DFT results

compound & space group & system & functional & remark & result & measured \\
\hline
WRu & Cmmm & fixed WMo cell & DFT (LDA) & - & lowest zone-centre optic mode frequency (negative when imaginary) -96.17 cm⁻¹ & - \\
Ti3V3C2N4 & C2/m & - & PET-OMat-S (machine-learned potential) & - & lowest zone-centre optic mode frequency (negative when imaginary) 119.5 cm⁻¹ & - \\
SrGaSO2 & P4/mmm & - & PET-OMat-S (machine-learned potential) & - & lowest zone-centre optic mode frequency (negative when imaginary) -128.0 cm⁻¹ & - \\
AuAgGa4 & Pmn21 & - & PET-OMAD-S (machine-learned potential) & doubtful: it relaxed to a cell whose proportions differ from the given one's by over 8% & lowest zone-centre optic mode frequency (negative when imaginary) 19.40 cm⁻¹ & - \\
InGa3TeSe3 & P3m1 & (0001) biaxial strain, ε = -1.5% & PBE+D3(BJ) & - & lowest zone-centre optic mode frequency (negative when imaginary) 18.47 cm⁻¹ & - \\
trigonal Te & P3221 & - & DFT-PBE & - & lowest zone-centre optic mode frequency (negative when imaginary) 81.67 cm⁻¹ & - \\
W3HfS4Se4 & P-6m2 & - & GFN1-xTB (tight binding) & - & lowest zone-centre optic mode frequency (negative when imaginary) 13.41 cm⁻¹ & - \\
Ba3ZrSn2O9 & P4/mmm & (001) biaxial strain, ε = +1.2% & DFT-PBE & - & lowest zone-centre optic mode frequency (negative when imaginary) 66.53 cm⁻¹; mean electronic dielectric constant ε_∞ 4.918; mean long-wavelength refractive index 2.218 & - \\
Ga4SnO8 & C2/m & - & MACE-MPA-0 (machine-learned potential) & - & lowest zone-centre optic mode frequency (negative when imaginary) 95.31 cm⁻¹ & - \\
AgIn & C2/m & +3% biaxial strain in the (001) plane, other dimensions held & DFT-PBEsol & - & lowest zone-centre optic mode frequency (negative when imaginary) 61.14 cm⁻¹ & - \\
hexagonal Li3P & P63/mmc & (0001) biaxial strain, ε = +3% & revPBE+D3(BJ) & - & lowest zone-centre optic mode frequency (negative when imaginary) 130.5 cm⁻¹ & - \\
4H-SiC & P63mc & - & DFT-PBE & - & lowest zone-centre optic mode frequency (negative when imaginary) 190.5 cm⁻¹; mean electronic dielectric constant ε_∞ 7.123; mean long-wavelength refractive index 2.669; signed birefringence (n_ε − n_ω) 0.056 & electronic permittivity 6.78 (4-layer polytype, along c, fit to measured refractive indices), refractive index 2.64 (4H, at 600 nm); SiC (4-layer polytype, P63mc): size of the birefringence 0.0543 (doped, at 584 nm, interference fringes in a prism) \\
InAl2N3 & I-4m2 & - & PBEsol+D3(BJ) & - & lowest zone-centre optic mode frequency (negative when imaginary) 151.5 cm⁻¹ & - \\
Li6O2ClBr & P4/mmm & - & DFT (LDA) & - & lowest zone-centre optic mode frequency (negative when imaginary) 117.4 cm⁻¹; mean electronic dielectric constant ε_∞ 3.528; mean long-wavelength refractive index 1.878; signed birefringence (n_ε − n_ω) -0.004 & - \\
TiMoN2 & Pmm2 & - & DFT-PBEsol & - & lowest zone-centre optic mode frequency (negative when imaginary) 258.7 cm⁻¹ & - \\
Cd2ZnS3 & Imm2 & at 1.5 GPa & r2SCAN+D4 & - & lowest zone-centre optic mode frequency (negative when imaginary) 48.78 cm⁻¹; mean electronic dielectric constant ε_∞ 5.496; mean long-wavelength refractive index 2.344 & - \\